DFT results

beta-NaFeO2-type MgSiN2, P = 6 GPa; HSE06; volume per atom 10.2 Å³/atom
Ta4Co (space group Ibam, orthorhombic); r2SCAN; ρ_calc 15.43 g/cc; average nearest-neighbour interatomic distance 2.543 angstrom; a-axis length 5.909 angstrom; lattice parameter b 11.71 angstrom; unit-cell parameter c 4.870 angstrom; mean radius of the first coordination shell around the tantalum site 2.963 angstrom
Sr2NiH4 (space group I4/mmm); LDA (remark: doubtful: it includes the strain energy of another functional's geometry); formation energy -0.48 eV per atom
AuZn5 (space group P21/m, monoclinic), -1.5% biaxial strain parallel to (010); PBEsol; density of states N(E) averaged over approximately E_F ± 0.4 eV 0.264 states/eV per atom; E_strained − E_unstrained 2.371 meV atom⁻¹; average in-plane stress (tensile positive) -1.448 GPa
MoPt2Cd (space group P4/mmm), on the lattice of CrPt2Cd; PBEsol+DMFT; theoretical band gap 0.00 eV
Pb2SnMgTe4 (space group C2/m); SevenNet-l3i5 (machine-learned potential); lowest zone-centre optic mode frequency (negative when imaginary) 37.40 cm⁻¹
Fe9CoPt2 (space group C2/m, monoclinic), +3% biaxial strain parallel to (001); PBEsol; net spin moment 2.27 μB per atom
CdSiSbAs (space group I212121, orthorhombic); TASK; theoretical band gap 1.02 eV
Li2BeSi (space group F-43m, cubic); PET-OMAD-S (machine-learned potential); longitudinal acoustic velocity (polycrystalline average) 8.568 km s⁻¹; transverse elastic wave velocity in the polycrystal 5.335 km s⁻¹; Debye temperature Θ_D from the average sound velocity 773.0 K
Ni2CuAl3 (space group P3m1, trigonal); MACE-MPA-0 (machine-learned potential); arithmetic mean of the Voigt and Reuss shear moduli 45.46 GPa; Young's modulus E in the Hill approximation 121.2 GPa; c11 163.1 GPa; c12 90.50 GPa; c13 82.87 GPa; c33 273.0 GPa
Sc4GaC2Bi (space group P-6m2, hexagonal); PBEsol; density of states N(E) averaged over approximately E_F ± 0.2 eV 0.383 states/eV per atom; arithmetic mean of the Voigt and Reuss shear moduli 60.01 GPa; Young's modulus E in the Hill approximation 148.9 GPa; c11 198.3 GPa; c12 65.66 GPa; c13 41.49 GPa
Fe9Co2Ni (space group P4/mmm); r2SCAN; net spin moment 2.42 μB per atom
SrMnTeO6 (space group P312, trigonal); r2SCAN (remark: without LO-TO splitting); maximum zone-center phonon frequency (no LO-TO splitting) 700 cm⁻¹
Ag3AsO4 (space group C2/c, monoclinic); SevenNet-0 (machine-learned potential); volume per atom 15.5 Å³/atom; vs observed: Ag3AsO4 (P-43n): volume = 14.31 Å³/atom (diffraction)
C14H14N4O6 (space group P-1, triclinic), P = 6 GPa; r²SCAN+D3(BJ) (remark: without LO-TO splitting); maximum zone-center phonon frequency (no LO-TO splitting) 3448 cm⁻¹
orthorhombic CdTiO3 (space group Pnma, orthorhombic), ε = +1.6% along [001], all other strain components zero; PET-OMAD-S (machine-learned potential); E_strained − E_unstrained 2.755 meV atom⁻¹; uniaxial stress σ (positive in tension) 5.012 GPa
Sr2NiI (space group P21/m, monoclinic), constrained to the Sr2PtI lattice; HSE06; density of states N(E) averaged over approximately E_F ± 0.2 eV 0.342 states/eV per atom
MoCr2C (space group Cmcm, orthorhombic), +0.75% axial strain in the [100] direction; PET-OMat-S (machine-learned potential); volume per atom 10.6 Å³/atom
Ag2MnGaSe4 (space group Fmm2, orthorhombic); HSE06; theoretical band gap 0.00 eV
Rb3TaTe4 (space group I-43m, cubic), +3.6% biaxial strain parallel to (001); HSE06; theoretical band gap 2.10 eV
C6H16O14 (space group P-1, triclinic); r²SCAN+D3(BJ); volume per atom 7.2 Å³/atom; vs observed: volume = 7.50 Å³/atom (295 K, diffraction)
Mo2V2S3Te5 (space group P3m1, trigonal); r²SCAN+rVV10; a-axis length 3.421 angstrom; unit-cell parameter c 26.63 angstrom; ρ_calc 6.323 g/cc; average nearest-neighbour interatomic distance 2.556 angstrom
Hf4TiSe5Te5 (space group P3m1), -0.75% uniaxial strain along [1-100]; HSE06; density of states N(E) averaged over approximately E_F ± 0.4 eV 0.183 states/eV per atom
Fr2AgCl6 (space group Fm-3m, cubic), P = 3 GPa; PBEsol; density of states N(E) averaged over approximately E_F ± 0.2 eV 0.329 states/eV per atom
ZnTe (space group P6422, hexagonal), -1% biaxial strain parallel to (10-10); MACE-MPA-0 (machine-learned potential); E_strained − E_unstrained 1.602 meV atom⁻¹; average in-plane stress (tensile positive) -0.976 GPa
Tl2LiAlH6 (space group Fm-3m); SevenNet-l3i5 (machine-learned potential); formation energy 0.09 eV per atom
FeSbO4 (space group I41md), spins alternating (001) planes; mBEEF; highest spin moment of any atom 4.103 μB
ZnPb4S3Se2 (space group I4/mmm); PET-OMAD-S (machine-learned potential) (remark: without LO-TO splitting); maximum zone-center phonon frequency (no LO-TO splitting) 326 cm⁻¹
HfV3Al2C2 (space group P3m1, trigonal); PBEsol; formation energy -0.54 eV per atom
Li3VO4 (space group P2/c, monoclinic); r2SCAN; volume per atom 8.4 Å³/atom; vs observed: Li3VO4 (Pmn21): volume = 10.65 Å³/atom (diffraction)
γ-SeO2 (space group Pmc21), -2% biaxial strain in the (001) plane; PET-OMat-S+D3(BJ) (machine-learned potential); volume per atom 14.4 Å³/atom; vs observed: unstrained SeO2 (P42/mbc): volume = 14.75 Å³/atom (286 K, diffraction)
Au2BiScSe4 (space group Amm2); mBEEF; threshold energy for strong absorption (10 per micrometer) 1.478 eV; spectral reflectance at 589 nm 40.70 %; refractive index at a wavelength of 589 nm 3.933; imaginary refractive index (589 nm) 1.482; refractive index at a wavelength of 193 nm 1.614; imaginary refractive index (193 nm) 1.505